LaGe (space group Pnma), (210) surface by r2SCAN+rVV10 => workfunction 3.26 eV
BaRhZn3 intermetallic (space group Imma) by r2SCAN+rVV10 => V/N 21.9 Å3/atom
cubic strontium titanium oxide (space group Pm-3m) by HSE06 => computed smallest direct band-gap energy E_g,dir 3.73 eV, computed band gap including spin-orbit coupling 3.34 eV [expt.: smallest direct gap = 3.75 eV (perovskite, ellipsometry), band gap = 3.2 eV (bulk)]
CaCuSeF (space group P4/nmm) by r2SCAN => density ρ 5.13 g/cm^3, decomposition energy ΔE_d (compound minus competing phases) 11 meV atom⁻¹, cohesive energy 4.57 eV per atom
Sr16LaY7Ta8O48 (space group I4/m) by HSE06 => computed band gap E_g 5.33 eV
W31Rh intermetallic (space group Fm-3m) by r2SCAN => density ρ 18.99 g/cm^3, decomposition energy ΔE_d (compound minus competing phases) 43 meV atom⁻¹, cohesive energy 7.86 eV per atom, density of states at the Fermi energy 0.53 per eV per atom
Hf3GaN (space group Cmcm), (130) surface by r2SCAN (remark: on (130), with the saddle 0.52 eV below the gas) => E_a(H2(g) dissociative adsorption, r2SCAN) 0 eV
Ca2Ge7O16 (space group P-4b2), start: r²SCAN by G0W0@r2SCAN => minimum direct G0W0 band gap (r2SCAN starting point) 6.03 eV, offset of the smallest direct gap above the band gap in G0W0 starting from r2SCAN 0.04 eV [expt.: optical gap = 5.5 eV (powder, diffuse reflectance)]
barium diazide (space group P2_1/m), (001) surface plane by r2SCAN+rVV10 => E_vac − E_CBM (semilocal DFT) 2.01 eV, ionisation potential from a semi-local functional 6.23 eV
calcium manganate (space group Pnma), (120) surface plane by r2SCAN+U => surface formation energy 1.57 J m-2
CaMgGeO4 (space group Pnma) by r2SCAN+rVV10 => compression modulus 108 GPa
Sb2TeCl (space group R-3m) by HSE06 => computed smallest direct band-gap energy E_g,dir 0.15 eV, computed band gap including spin-orbit coupling 0.00 eV
delafossite AgInO2 (space group R-3m) by HSE06 => computed band gap E_g 1.62 eV [expt.: band gap = 2.0 eV]
Zr5Sn3S (space group P63/mcm), (11-22) surface by the study of adsorption in HSE06 (starting from r2SCAN's structures) => ΔE_H* (HSE06) -1.22 eV, ΔE_N* (HSE06) -2.43 eV, hydrogen adsorption energy minus nitrogen adsorption energy with the HSE06 hybrid functional 1.22 eV
digallium tritelluride (space group Imm2) by r2SCAN => computed band gap E_g 0.54 eV [expt.: Ga2Te3 (sphalerite, F-43m): band gap = 1.35 eV (298 K)]
ScZr3BN3 (space group Pm-3m) by r2SCAN => net magnetization 0.00 Bohr magnetons per atom